DFT results

Within r²SCAN, Mg$_2$Y$_3$Sc (P4/mmm) (uniaxial strain ∥ [100]: +3%) is found to have a density of states within about 0.2 eV of the Fermi level of 1.468 states/eV per atom, an energy relative to the unstrained cell of 2.920 meV/atom and a uniaxial stress, positive in tension of 0.887 GPa.
Within LDA, Sn$_2$TiSe$_6$ (R$\bar{3}$) is found to have a density of states within about 0.2 eV of the Fermi level of 0.438 states/eV per atom.
LuNbS4 (C2/c) was studied in GGA-PBEsol, where its volume equals 20.2 Å³ per atom.
Within r²SCAN, ZnSc2SnN4 (I-4) is found to have a density of 4.904 g/cm³, a mean distance to the nearest neighbour of 2.081 Å, a lattice constant a of 4.810 Å, a lattice constant c of 9.660 Å and a mean distance from the Sc site to its 4 nearest neighbours of 2.094 Å.
Measurements on BaTa2O6 (phase not stated) find a static permittivity of 22 (film). Within GGA-PBEsol, BaTa2O6 (P4/mmm) is found to have a static dielectric constant of 102.1.
W$_2$Mo$_2$Al$_3$Pt (Cmm2) (fixed W$_2$Mo$_2$Ir$_3$Pt cell) was studied in HISS+SOC, where its density of states within about 0.2 eV of the Fermi level equals 0.360 states/eV per atom.
Within GGA-PBEsol, ordered Al$_{0.8}$Ga$_{0.2}$N (Immm) ((001) biaxial strain, ε = -3.6%) is found to have a lowest optical phonon at the zone centre (negative if imaginary) of 174.4 cm⁻¹, a mean electronic relative permittivity of 5.436 and a long-wavelength refractive index (mean over directions) of 2.332.
YAlGa (P-6m2) was studied in GGA-PBEsol (remark: doubtful: it relaxed to a cell whose proportions differ from the given one's by over 8%), where its elastic Debye temperature equals 408.8 K.
Cu2Ga2Se3S (C2) was studied in GGA-PBEsol, where its bulk modulus equals 75 GPa.
Within PBE0, AuSbS$_2$ (Pm) is found to have a theoretical band gap of 1.99 eV.
Sr$_2$ZnTe$_2$F$_2$ (P$\bar{4}$m2) ((100) biaxial strain, ε = +2.4%) was studied in SevenNet-0+D3(BJ) (machine-learned potential), where its energy relative to the unstrained cell equals 5.823 meV/atom and its mean in-plane stress, positive in tension equals 1.666 GPa.
Within GGA-PBEsol, Lu2Ga (I4/mmm) is found to have an elastic constant C13 of 49.33 GPa, an elastic constant C33 of 103.5 GPa, an elastic constant C44 of 62.47 GPa, a Drude plasma energy (mean over directions) of 3.501 eV, a Drude plasma energy (in the basal plane) of 3.986 eV and a Drude plasma energy (along c) of 2.233 eV.
Within r²SCAN, Sc$_2$Cu$_2$GeSn (P3m1) is found to have a density of states within about 0.2 eV of the Fermi level of 0.165 states/eV per atom, a Drude plasma energy (in the basal plane) of 2.142 eV, a resistivity times mean free path, ρλ (mean over directions) of 62.97 10⁻¹⁶ Ω m² and a resistivity times mean free path, ρλ (in the basal plane) of 50.69 10⁻¹⁶ Ω m².
MnCo4Ga3 (R-3m) (-3.6% biaxial strain in the (0001) plane, other dimensions held) was studied in r²SCAN, where its density of states within about 0.2 eV of the Fermi level equals 0.494 states/eV per atom, its spin polarisation near the Fermi level equals 38.01 %, its largest spin moment on one atom equals 3.177 μB, its energy relative to the unstrained cell equals 47.88 meV/atom and its mean in-plane stress, positive in tension equals -20.01 GPa.
Within r²SCAN, LiBeBi (P6$_3$mc) is found to have a lattice thermal conductivity across the c axis at 300 K of 5.713 W/(m K).
Within HSEsol, Al$_5$P$_3$Se$_3$ (Pmm2) is found to have a bulk modulus of 61 GPa.
LaFe2 (Fd-3m) was studied in HSEsol, where its density of states within about 0.2 eV of the Fermi level equals 0.728 states/eV per atom, its spin polarisation near the Fermi level equals -21.27 % and its largest spin moment on one atom equals 2.941 μB.
Ca$_2$Co$_3$Au (R$\bar{3}$m) ((10$\bar{1}$0) biaxial strain, ε = +2%) was studied in GGA-PBEsol (remark: without LO-TO splitting), where its highest zone-center phonon frequency equals 242 cm⁻¹.
Within HSE, TaAg$_2$In (P4mm) (fixed ZrAg$_2$In cell) is found to have a theoretical band gap of 0.00 eV.
Within GGA-PBEsol, Sr$_4$PoS$_3$ (Pm$\bar{3}$m) is found to have a bulk modulus of 45 GPa.
In experiments on unstrained BN (F-43m), the volume is 5.91 Å³/atom (diffraction). c-BN (uniaxial strain ∥ [111]: +2.4%) was studied in non-SCC DFTB (tight binding), where its volume equals 6.5 Å³ per atom.
Zr$_4$Si$_2$CN (P$\bar{3}$m1) (fixed Ti$_4$Si$_2$CN cell) was studied in HISS (remark: without LO-TO splitting), where its highest zone-center phonon frequency equals 761 cm⁻¹.
Within r²SCAN, Ba2SrRuO6 (I4/m) (-0.5% biaxial strain in the (001) plane) (remark: not the ground state) is found to have a volume of 15.4 Å³ per atom.
ZnCd$_2$HgS$_3$Se (Pm) was studied in r²SCAN, where its formation energy equals -0.67 eV per atom.
Within GGA-PBEsol, VIrSi (F$\bar{4}$3m) is found to have a Poisson's ratio (Hill average) of 0.333, a longitudinal speed of sound in a polycrystal of 5.817 km/s, a transverse speed of sound in a polycrystal of 2.909 km/s and an elastic Debye temperature of 390.7 K.
Sr$_2$Pd$_3$O$_5$ (Cmmm) was studied in r²SCAN, where its density equals 6.694 g/cm³, its mean distance to the nearest neighbour equals 2.146 Å, its lattice constant a equals 4.052 Å, its lattice constant b equals 20.41 Å, its lattice constant c equals 3.446 Å and its mean distance from the Pd site to its 4 nearest neighbours equals 2.025 Å.
TaHfMo4 (P-3m1) was studied in AM05, where its density of states within about 0.2 eV of the Fermi level equals 0.709 states/eV per atom.
Within r²SCAN+rVV10, MgTl$_2$O$_2$ (R$\bar{3}$m) is found to have a formation energy of -1.55 eV per atom.
Pd$_4$AuSn (C2/m) (uniaxial strain ∥ [001]: +0.75%) was studied in HSE, where its lowest optical phonon at the zone centre (negative if imaginary) equals 94.38 cm⁻¹.
ScHfRuCo (F$\bar{4}$3m) was studied in GGA-PBEsol, where its elastic Debye temperature equals 371.7 K.
Mo2VSi3 (Amm2) was studied in SevenNet-l3i5 (machine-learned potential), where its lowest optical phonon at the zone centre (negative if imaginary) equals -49.30 cm⁻¹.
B2 TiCo (Pm$\bar{3}$m) (+3% (110) biaxial strain, out-of-plane dimension fixed) was studied in HSE (remark: doubtful), where its net magnetic moment equals 0.46 μB per atom.